{"compound": "cubic Laves phase ZrZn₂", "system": "at 7.5 GPa", "method": "MACE-MPA-0 (machine-learned potential)", "volume [Å^3/atom]": 15.7, "expt.": "ZrZn2 (Fd-3m) at ambient pressure: volume 16.86 Å³/atom (diffraction)"}
{"compound": "HfZrSn2Se8", "system": "sheet, -2.4% uniaxial strain along a shortest lattice vector", "method": "DFT-LDA", "computed bandgap energy [eV]": 0.00}
{"compound": "PdNiSi₂", "space_group": "Pmm2", "system": "-1.5% uniaxial strain along [001]", "method": "DFT (PBEsol)", "computed bandgap energy [eV]": 0.00}
{"compound": "trigonal Ge₂Bi₂Te₅", "method": "HSE06@PBE", "computed E_g (direct) [eV]": 1.023}
{"compound": "RbBr (rubidium bromide)", "space_group": "Pm3̄m", "system": "+2.25% shear strain between [001] and [110]", "method": "HSE06@PBE", "computed bandgap energy [eV]": 5.66, "expt.": "unstrained RbBr (Fm-3m): optical gap 6.6 eV (lowest absorption peak)"}
{"compound": "Hf3VS8", "space_group": "P-3m1", "system": "-1% biaxial strain in the (0001) plane", "method": "rVV10", "computed bandgap energy [eV]": 0.00}
{"compound": "MgCdZn₂S₄", "space_group": "Pm", "method": "DFT (PBEsol)", "lowest Γ-point phonon frequency excluding acoustic modes (imaginary reported as negative) [cm-1]": 46.17, "direction-averaged optical dielectric constant": 5.621, "n_∞ (orientational average)": 2.371}
{"compound": "SbGaBN₃", "space_group": "Cm", "method": "DFT (PBEsol)", "volume [Å^3/atom]": 10.9}
{"compound": "CuO (cupric oxide)", "space_group": "P4/nmm", "method": "vdW-DF-C09", "remark": "doubtful: it relaxed to a cell whose proportions differ from the given one's by over 8%", "enthalpy of formation [eV atom⁻¹]": -0.55, "expt.": "CuO (C2/c): formation enthalpy -157 kJ/mol, or -0.8136 eV/atom (298 K)"}
{"compound": "Sn2S2SeTe", "space_group": "P3m1", "system": "+2% biaxial strain in the (0001) plane", "method": "DFT-LDA", "volume [Å^3/atom]": 25.2}
{"compound": "TaMoN", "space_group": "P3m1", "method": "PET-OMAD-S (machine-learned potential)", "polycrystalline shear modulus in the Voigt-Reuss-Hill approximation [GPa]": 102.3, "isotropic Young's modulus in the Voigt–Reuss–Hill (VRH) scheme [GPa]": 273.2, "elastic tensor component C11 [GPa]": 396.9, "elastic tensor component C12 [GPa]": 179.0, "elastic tensor component C13 [GPa]": 225.7, "elastic tensor component C33 [GPa]": 450.9}
{"compound": "Ge₂BiSb₃S₈", "space_group": "C222", "method": "DFT (PBE)", "volume [Å^3/atom]": 23.9}